First-principles data

[PBEsol] MoSe₂, freestanding sheet, same cell size and shape as NbSe₂: conduction band minimum below the vacuum level = 4.44 eV
[PET-OMat-S (machine-learned potential)] Ba₃ZrHf₂O₉ (space group P4/mmm, #123), +1% (001) biaxial strain: V/N = 15.2 A^3/atom
[PBE] wurtzite CdSe (space group P63mc): calculated Eg = 0.55 eV [measured: band gap 1.74 eV (hexagonal)]
[PBE] Tl₅RbCl₅Br (space group Pmmm, #47), -0.8% (001) biaxial strain (remark: doubtful): hole eff. mass (directional harmonic avg.) = 0.502 m₀
[PBE] Dy₂Cr₃Mn₉Ge₁₂ (space group P2, #3): V/N = 14.6 A^3/atom
[SevenNet-l3i5 (machine-learned potential)] L12 TiZn₃ (space group Pm3̄m, #221), ε_[110] = -1%, uniaxial: V/N = 15.1 A^3/atom [measured: unstrained TiZn3 (Pm-3m): volume 15.20 Å³/atom (diffraction)]
[GFN1-xTB (tight binding)] ordered Sn₀.₂₅Si₀.₇₅ (space group Fmm2, #42): V/N = 25.4 A^3/atom
[MACE-MPA-0 (machine-learned potential)] PtCo₃SiS₂ (space group R3̄m, #166): elastic stiffness c44 = 53.66 GPa
[SevenNet-0 (machine-learned potential)] HfZrB2 (space group P4/mmm): VRH shear modulus G = 79.37 GPa, VRH Young's modulus = 203.8 GPa, elastic stiffness c11 = 258.1 GPa, elastic stiffness c12 = 161.8 GPa, elastic stiffness c13 = 54.36 GPa, elastic stiffness c33 = 359.3 GPa
[LDA] Ba₂OCl₂ (space group Ibam, #72): calculated Eg = 3.02 eV
[r2SCAN] TiVSi₄ (space group F222, #22), +1% (100) biaxial strain: a-axis lattice constant = 4.651 Å, b lattice parameter = 8.172 Å, unit-cell parameter c = 8.490 Å, crystal density = 4.346 g/cm³, mean NN distance = 2.502 Å, minimum distance from Si to its nearest neighbors = 2.488 Å
[LDA] Co₄InTl (space group P6̄m2, #187), at a pressure of 4 GPa: density of states within about 0.2 eV of the Fermi energy = 1.773 states/eV per atom, spin polarization P close to the Fermi level = -66.27 %, largest single-site spin moment (m_max) = 1.257 Bohr magnetons
[LDA] TaMoS₂Se₂ (space group P3m1, #156), at a pressure of 3 GPa: calculated Eg = 0.00 eV
[LAK] Hf₂Ta₃N₅ (space group R3̄m, #166) (remark: doubtful: it includes the strain energy of another functional's geometry): E_f = -1.19 eV/atom
[PBE] ScInGa₂O₆ (space group R3, #146): a-axis lattice constant = 5.277 Å, unit-cell parameter c = 14.11 Å, crystal density = 5.786 g/cm³, mean NN distance = 2.027 Å
[PBE] In₄AsN₃ (space group P4̄3m, #215), ε_[001] = -1.5%, uniaxial: energy relative to the unstrained structure = 0.843 meV/atom, σ (uniaxial, tension positive) = -0.941 GPa
[LDA] Ga4AlPSb4 (space group Cm): V/N = 26.3 A^3/atom
[PBE] ordered PtGe₀.₅Si₀.₅ (space group P4/mmm, #123), at a pressure of 8 GPa: a-axis lattice constant = 2.978 Å, crystal density = 13.56 g/cm³, mean NN distance = 2.627 Å, mean bond length between the Pt site and its 14 nearest neighbours = 2.884 Å
[PET-OMAD-S (machine-learned potential)] ZrTiN2 (space group R-3m): relative energy vs. the P2/m polymorph = -4.83 meV/atom
[PBE] vacancy-ordered double perovskite Cs₂TeCl₆ (space group Fm3̄m, #225), +2% (001) biaxial strain: calculated smallest direct gap = 2.857 eV
[PBE+U] LaBMnO₅ (space group P3₁, #144): E_f = -2.77 eV/atom
[PBE] LaY (space group R3̄m, #166): density of states within about 0.2 eV of the Fermi energy = 1.285 states/eV per atom, Fermi velocity averaged over the Fermi surface = 3.294 10⁵ m/s
[PBEsol] Ni₃Al₄ (space group C2/m, #12): V/N = 14.0 A^3/atom
[PBE+D3(BJ)] FeOCl-type TiNBr, (001) biaxial strain, ε∥ = +1.5%, ε⊥ = 0: minimum optical phonon frequency ω_min at the Γ point (imaginary modes negative) = 67.64 1/cm
[PET-OMat-S+D3(BJ) (machine-learned potential)] RbYOTe (space group Pmm2), -0.75% biaxial strain in the (001) plane: energy relative to the unstrained structure = 0.567 meV/atom, average in-plane stress (tensile positive) = -0.386 GPa
[PBEsol] LiMnRhO4 (space group Imma), -2% uniaxial strain along [100] (remark: doubtful: the gap is so narrow that the bands may be inverted): average electron effective mass = 1.02 m₀
[LDA] B₂NP (space group R3m, #160), -2% (0001) biaxial strain: minimum optical phonon frequency ω_min at the Γ point (imaginary modes negative) = 294.4 1/cm
[PBEsol+D3(BJ)] AlBNP (space group P-6m2), at 4 GPa: V/N = 12.9 A^3/atom
[MACE-MPA-0 (machine-learned potential)] Fe₃Co₄Ni₅ (space group Pmmm, #47): V/N = 11.2 A^3/atom
[PBE+U] Li₂NiInF₇ (space group Imma, #74): magnetization M = 0.00 μB/atom
[PBE+D3(BJ)] ordered AlP₀.₆As₀.₄ (space group R3m, #160) (remark: doubtful: it includes the strain energy of another functional's geometry): E_f = -0.53 eV/atom
[GW (G0W0@LDA)] HfSnS3Se (space group P3m1): calculated Eg = 1.05 eV